{"formula": "tetragonal CoCu3In4", "sg": "P4/mmm", "xc": "DFT-PBEsol", "V/N [Å³ per atom]": 16}
{"formula": "cubic Ir2CdGa", "sg": "Fm-3m", "xc": "DFT (r2SCAN)", "V/N [Å³ per atom]": 15}
{"formula": "cubic NaBaCdSb", "sg": "F-43m", "xc": "DFT (r2SCAN)", "V/N [Å³ per atom]": 33}
{"formula": "trigonal Cd3HgSSe3", "sg": "P3m1", "xc": "Stillinger-Weber (force field)", "V/N [Å³ per atom]": 27}
{"formula": "monoclinic C8H8Br4", "sg": "P2_1/c", "case": "under 2 GPa pressure", "xc": "r2SCAN+D3(BJ)", "V/N [Å³ per atom]": 12, "expt.": "C8H8Br4 (P21/c) at ambient pressure: volume = 13.40 Å³/atom (173 K, diffraction)"}
{"formula": "tetragonal CSi4", "sg": "I-4m2", "xc": "DFT (LDA)", "V/N [Å³ per atom]": 15}
{"formula": "γ-Mg2GeO4", "case": "under 2.5 GPa pressure", "xc": "hybrid DFT (HSE06)", "V/N [Å³ per atom]": 10, "expt.": "Mg2GeO4 (Fd-3m) at ambient pressure: volume = 10.01 Å³/atom (diffraction)"}
{"formula": "chalcopyrite MgSiP2", "case": "under uniaxial strain of +0.5% in the [100] direction", "xc": "DFT (r2SCAN)", "V/N [Å³ per atom]": 21, "expt.": "unstrained MgSiP2 (I-42d): volume = 20.65 Å³/atom (diffraction)"}